First-principles data

ScGe2SbTe5 [P3m1], biaxial ε∥ = +2%, (0001) plane by HSE06 (remark: doubtful: the step to a band edge, which was taken from another method's bands, may not hold here) => calculated energy gap 0.60 eV
Cd5HgZn2Se8 [P3m1], +2% uniaxial strain along [0001] by HSE06@PBE => calculated energy gap 0.82 eV
MoCr2Ge6 [C222] by HSE03 (remark: doubtful: the step to a band edge, which was taken from another method's bands, may not hold here) => calculated energy gap 0.71 eV
ScGa4AlN6 [Cm] by PBEsol => calculated energy gap 2.52 eV
HfMoS4 [P-6m2] by LDA (VWN) => calculated energy gap 0.00 eV
Ba2LaTaO6 [C2/m], biaxial ε∥ = -2%, (001) plane by PBEsol0 => calculated energy gap 5.65 eV
alpha-B, +3% [1-100] uniaxial strain by GLLB-SC => calculated energy gap 1.91 eV [experiment: unstrained B (phase not stated): band gap 1.55 eV (298 K)]
CdSbS2Br [C2/m] by PBE+D3(BJ) => calculated energy gap 1.55 eV
ScAlN2 [R-3m], +2.4% biaxial strain in the (10-10) plane by PBE => calculated energy gap 0.57 eV
MgZnO2 [P3m1], -0.8% uniaxial strain along [11-20] by HSE06@PBE => calculated energy gap 3.45 eV [experiment: MgZnO2 (alloy, P63mc): band gap 4.5 eV (film)]
TiPdGe [P-62m], -2% [11-20] uniaxial strain by AM05 => calculated energy gap 0.00 eV
Ga4TeSeS2, atomically thin sheet by r2SCAN+D3(BJ) => calculated energy gap 1.85 eV
LaLuO3 [C2/m] by PBE => calculated energy gap 3.85 eV [experiment: LaLuO3 (Pnma): optical gap 5.6 eV (at an unstated temperature, on a single crystal)]
ScInN2 [P-6m2], +1.2% [0001] uniaxial strain by r2SCANh => calculated energy gap 1.35 eV
HfZr5N6 [P2/m], (001) plane strained biaxially by +2.4%, remaining dimensions unchanged by PBEsol => calculated energy gap 0.00 eV
GaAlNP [Cm], +1.6% biaxial strain in the (001) plane by r²SCAN => calculated energy gap 0.61 eV
La3GeN3O2 [Fmm2] by AM05 => calculated energy gap 1.88 eV
YBiSc8Ga2N12 [C2/m] by HSE03 => calculated energy gap 0.00 eV
GeSi7 [Amm2], -0.5% [001] uniaxial strain by HSE06 => calculated energy gap 1.11 eV
K2AuSbCl6 [Fm-3m] by HSE06 => calculated energy gap 0.88 eV
SnPb3C2Ge2 [P3m1] by PW91 => calculated energy gap 0.00 eV
WSTe [P-6m2] by PBE (remark: doubtful: the gap is so narrow that the bands may be crossed or inverted) => calculated energy gap 0.03 eV
monoclinic MnSb2S4 [C2/m] by r2SCAN+rVV10 => calculated energy gap 1.03 eV [experiment: MnSb2S4 (phase not stated): band gap 1.0 eV (600 to 750 K, thermal gap, electrical conductivity)]
AgHF2 [R-3m] by HSE06@PBE => calculated energy gap 3.70 eV